Calculated properties

Cd3Sn2SeTe4 (space group Imm2), on the lattice of Pb3Sn2SeTe4; LDA; calculated band gap E_g 0.00 eV
MnCuRbTe₂ (space group #119); PBEsol+SOC; magnetic moment 1.00 Bohr magnetons per atom
C6H10F6N2Si (space group P2/c), at 2 GPa; LDA; hole effective mass (harmonic mean over directions) 3.509 m₀
C₅H₅ClIAs (space group #11), at 3 GPa; r²SCAN (remark: doubtful); hole effective mass (harmonic mean over directions) 2.303 m₀
BiScS₃ (space group #161), -1% (0001) biaxial strain; r²SCAN; total energy per atom referenced to zero strain 1.715 meV per atom; average in-plane normal stress (+ tensile, − compressive) -1.091 GPa
CaMg2Ge2 (space group I4/mmm); PBEsol; electronic density of states near the Fermi level (within about 0.2 eV) 0.363 states/eV per atom; modulus of rigidity (Hill average) 20.47 GPa; Young's modulus (Voigt–Reuss–Hill average) 54.27 GPa; elastic constant C11 93.81 GPa; elastic constant C12 21.28 GPa; elastic constant C13 33.54 GPa
Nb₂ScO₆ (space group #14); PBEsol; electronic density of states near the Fermi level (within about 0.4 eV) 0.384 states/eV per atom
Br (space group #12); r2SCAN+D3(BJ); shortest bond length from Br to its first coordination sphere 2.319 Å; maximum first-shell Br–neighbour separation r_max 2.319 Å
ScLuC₃N₆ (space group #8); PBEsol; electron band mass 0.87 m₀
MgSiS3 (space group C2/c); HSE06; calculated band gap E_g 3.13 eV
YFe3B4O12 (space group R32), at 16 GPa; HSE06; magnetic moment 0.75 Bohr magnetons per atom
Rh₃Mn₂Cd (space group #123); r²SCAN; optical reflectivity at a wavelength of 589 nm 56.48 %; 589 nm refractive index 2.725; k at 589 nm 3.342; 193 nm refractive index 0.949; k at 193 nm 1.840
SrLi₂AsP (space group #107); SCAN; enthalpy of formation -0.97 eV atom⁻¹
Ni₃Pt₇ (space group #12), ferromagnetic; r²SCAN; electronic density of states near the Fermi level (within about 0.4 eV) 1.078 states/eV per atom; spin polarisation in the vicinity of the Fermi level -35.73 %; max. atomic spin moment m_s 0.997 μB
MoW₃Si₂ (space group #42); BEEF-vdW; mean atomic volume 14.7 A^3/atom
Ga₂Cu₂ZrHf (space group #187), uniaxial [0001] strain of +1%, laterally clamped; HSE06; electronic density of states near the Fermi level (within about 0.4 eV) 0.512 states/eV per atom; total energy per atom referenced to zero strain 0.604 meV per atom; uniaxial stress σ (positive in tension) 1.594 GPa
LaDyCu2Si2 (space group P-3m1); r²SCAN (remark: doubtful); electronic density of states near the Fermi level (within about 0.2 eV) 1.088 states/eV per atom
Co₃Ir₃Mo₂ (space group #6), under uniaxial strain of +1.5% in the [100] direction; BEEF-vdW; electronic density of states near the Fermi level (within about 0.2 eV) 0.777 states/eV per atom; spin polarisation in the vicinity of the Fermi level 12.22 %; max. atomic spin moment m_s 0.969 μB
Zn₂Pd₃NiCa₄ (space group #5); r²SCAN; Debye temperature from elastic wave velocities 278.1 K
Zn₃NiGd₂ (space group #25), under uniaxial strain of -0.75% in the [010] direction; PBEsol; maximum first-shell Ni–neighbour separation r_max 2.492 Å; avg. transverse strain ε_T 0.332 %
Ir2GeSi (space group P4/nmm); rSCAN (remark: doubtful: it includes the strain energy of another functional's geometry); enthalpy of formation -0.26 eV atom⁻¹
AgNiCo₈ (space group #156); PBEsol; enthalpy of formation 0.12 eV atom⁻¹
Tl₂VF₄ (space group #139); PET-OMat-S (machine-learned potential); elastic constant C44 1.63 GPa; isotropic Poisson ratio (VRH) 0.396
C₆H₄BrNO (space group #4), at 3 GPa; r2SCAN+D3(BJ) (remark: doubtful: this method may have relaxed the cell to another structure than the given one); lattice constant a 6.657 Å; vs observed: C6H4BrNO (P21): a = 6.436, b = 3.837, c = 12.878 Å (single crystal, 100 K, single-crystal diffraction, on the paper's own axes)
Cu₃MoTi₄ (space group #123), under uniaxial strain of -0.8% in the [100] direction; MACE-MPA-0 (machine-learned potential); mean atomic volume 14.9 A^3/atom
KTlZn2As2 (space group P-3m1); DD-r2SCANH; calculated minimum direct energy gap 1.156 eV
Rb₂TeO₂F₄ (space group #87), under uniaxial strain of -2.25% in the [100] direction; G0W0+BSE; E_b (lowest direct exciton) 3.227 eV; lowest bright exciton energy 4.843 eV; photon energy at which the absorption coefficient reaches 10 μm⁻¹ 4.767 eV; optical reflectivity at a wavelength of 589 nm 3.699 %; 589 nm refractive index 1.476
ZrTeFI (space group R3m); LDA; mean atomic volume 23.2 A^3/atom
C10H4N2S2 (space group P-1); PET-OMAD-S+D3(BJ) (machine-learned potential); lowest optical phonon frequency at Γ (imaginary shown as negative) 67.35 cm-1
ZnBiPTe (space group #166); HSE06+D3; lattice constant a 4.132 Å; unit cell dimension c 41.79 Å; theoretical density 6.982 g cm⁻³; mean nearest-neighbour (NN) spacing 2.733 Å; shortest bond length from Bi to its first coordination sphere 2.985 Å; maximum first-shell Bi–neighbour separation r_max 3.070 Å
Te₃As₄ (space group #166); rev-vdW-DF2; enthalpy of formation 0.01 eV atom⁻¹
MoTiY₂CSi₂ (space group #8), Cm atomic arrangement with 100% mixed pairs; PBEsol; mean atomic volume 17.4 A^3/atom